With DFT (r2SCAN), we obtain for GaZnIrNi [F4̄3m, No. 216] a net spin moment of 0.0 Bohr magnetons per atom.
With DFT (r2SCAN), we obtain for Ir₂LaB₂N [I4/mmm, No. 139] a number of electrons in occupied 2p states per B atom of 2.2, a B 2p-band center vs. E_F (occupied states) of -5.28 eV, a number of electrons in occupied 2p states per N atom of 4.1 and a N 2p-band center vs. E_F (occupied states) of -5.25 eV.
With r2SCAN shifted to the HSE06 gap, we obtain for BaMgRu2O8 [P-3] a refractive index n (λ → ∞) of 2.06, a high-frequency relative permittivity of 4.26, a refractive index at a wavelength of 589 nm of 2.18, a static electronic birefringence of 0.069, a 589 nm birefringence of 0.073 and an E_onset (direct absorption, α = 1/μm) of 2.64 eV.
With DFT (r2SCAN), we obtain for Li3Tl(NO3)4 [R32] a nearest-neighbour bond length d(N–O) of 1.25 Å, a nearest-neighbour bond length d(Li–O) of 2.04 Å and a nearest-neighbour bond length d(Tl–O) of 2.68 Å.
With DFT (r2SCAN), we obtain for Li2CeSbS4 [Imma] a conduction-band effective mass of 0.79 m_e.
Calculations on Hf3ZrCo4 [R-3m] with DFT (r2SCAN) yield a lightness (L*) of 72, a redness (a*) of 2, a CIELAB b* (+ yellow, − blue) of -6 and a C* of 6.
Calculations on RhBa₃TlO₆ [R3̄c, No. 167] with DFT (r2SCAN) yield an atomic volume of 16 Å3/atom.
Calculations on C14H18Cl2CrN2 [P-1] with r2SCAN+rVV10 yield a net spin moment of 0.1 Bohr magnetons per atom.
Calculations on LiKIBr [P3m1, No. 156] with r2SCAN with spin–orbit coupling yield a spin-splitting energy ΔE (VB) of 0.00 meV and a conduction-band spin splitting Δ_c of 0.00 meV.
Experimentally, Mo2CeSi2C (P4/mmm) has a band gap of 0 eV (a metal, no gap). With DFT (r2SCAN), we obtain for Mo₂CeSi₂C [P4/mmm, No. 123] a calculated band gap of 0.0 eV.
With r2SCAN+rVV10, we obtain for Cs2Co2PtSe4 [Fmmm] a hull distance of 58 meV atom⁻¹, a cohesive energy per atom of 3.88 eV atom⁻¹, a volumetric mass density of 6.16 g cm⁻³ and a formation energy per atom including spin-orbit coupling of -0.703 eV atom⁻¹.
Calculations on Mn₂La₂BaO₇ [I4/mmm, No. 139] with r2SCAN+U yield a number of electrons in occupied 3d states per Mn atom of 4.9, a Mn 3d-band center vs. E_F (occupied states) of -4.42 eV, a number of electrons in occupied 2p states per O atom of 5.0 and an O 2p-band center vs. E_F (occupied states) of -3.86 eV.